Q: What does rigid-ion Morse (force field) give for ordered Mg$_{0.75}$Zn$_{0.25}$O (Pm$\bar{3}$m) (under biaxial strain of +1% in the (001) plane)?
A: The strain energy per atom is 1.841 meV/atom and the average in-plane stress (σ$_{xx}$ + σ$_{yy}$)/2 (tensile > 0) is 3.054 GPa.

Task: estimate the r2SCAN result for ordered PbGe$_{0.5}$Si$_{2.5}$ (P3m1).
Answer: formation energy per atom 0.32 eV/atom

Task: estimate the HSE06 result for W$_{3}$Cr (Fm$\bar{3}$m) (remark: doubtful).
Answer: mean magnitude of the group velocity on the Fermi surface 4.227 10⁵ m/s

Q: What does r2SCAN+rVV10 give for In3GaTe2SeS (Cm) (+2.25% shear strain between [001] and [010])?
A: The strain energy per atom is 1.160 meV/atom and the τ is 0.527 GPa.

Q: What does PET-OMAD-S+D3(BJ) (machine-learned potential) give for GaBAs$_{2}$ (P3m1) (under biaxial strain of +2.4% in the (0001) plane)?
A: The strain energy per atom is 12.37 meV/atom and the average in-plane stress (σ$_{xx}$ + σ$_{yy}$)/2 (tensile > 0) is 4.402 GPa.

Q: What does MACE-MPA-0 (machine-learned potential) give for Ta5W3N8 (C2/m) (remark: doubtful)?
A: The ΔE$_{mix}$ vs. P63mc WN and P63mc TaN is -2.806 meV/atom.

Q: What does PBEsol give for PtAgCu6 (P4/mmm)?
A: The volume per atom is 12.5 A^3/atom.

Task: estimate the rev-vdW-DF2 result for 2H-TaS$_{2}$.
Answer: density of states within about 0.2 eV of the Fermi energy 0.788 states/eV per atom

Task: estimate the r2SCAN result for Ba4BiAsO8 (Cmmm).
Answer: min. optical phonon freq. at Γ (imag. as negative) 15.28 cm⁻¹, average ε$_{∞}$ 4.617 and orientationally averaged refractive index in the long-wavelength limit 2.149

Q: What does rSCAN give for NbRh$_{2}$Sn (I4/mmm)?
A: The density of states within about 0.4 eV of the Fermi energy is 0.611 states/eV per atom.

Q: What does vdW-DF3-opt1 give for hexagonal close-packed Pd?
A: The volume per atom is 14.9 A^3/atom.
In experiments on Pd (Fm-3m), the volume is 14.71 Å³/atom (diffraction).

Task: estimate the optB88-vdW result for MnPd$_{5}$ (Cmmm).
Answer: density of states within about 0.2 eV of the Fermi energy 1.113 states/eV per atom, spin polarization near the Fermi level 6.79 % and maximum site-projected spin moment 4.038 μ_B